1. HgZn4SeTe4 in Cm, at 6 GPa: CAM-B3LYP calculated Eg^dir 4.642 eV
2. tetragonal LaNaO₆Ti₂ in P4/mmm, #123, +0.8% strain applied along the [110] axis: HSEsol calculated Eg^dir 3.596 eV
3. monoclinic CuNbO₃ in P2₁/c, #14, under biaxial strain of +2% in the (001) plane, other dimensions fixed: DFT (PBEsol) calculated Eg^dir 0.944 eV [experiment: unstrained CuNbO3 (C2/m): smallest direct gap = 2.09 eV (powder, diffuse reflectance)]
4. orthorhombic Ga₃InPSb₃ in Amm2, #38, (100) in-plane biaxial strain of +1.5%: PBE0 calculated Eg^dir 1.029 eV, median energy of optical transitions 4.441 eV